DFT results

CdS (cadmium sulfide) [Cm, No. 8]
functional: DD-r2SCANH
calculated largest Eg near the Fermi energy: 2.493 eV
calculated energy gap between occupied and unoccupied states: 2.493 eV
expt.: CdS (P63mc): band gap = 2.58 eV (at 1.3 K)

AuAgCuIn₃ intermetallic [C2/m, No. 12], neutral vacant Cu site, 36-atom simulation cell
functional: HSE12s
density of states within about 0.4 eV of the Fermi energy: 0.300 states/eV per atom